First-principles data

trilayer nickelate La4Ni3O8 (+1% equibiaxial strain in (001)) was studied in DFT-PBE, where its mean atomic volume equals 14 Å3/atom. Experiment gives unstrained La4Ni3O8 (I4/mmm) a volume of 13.72 Å³/atom (diffraction).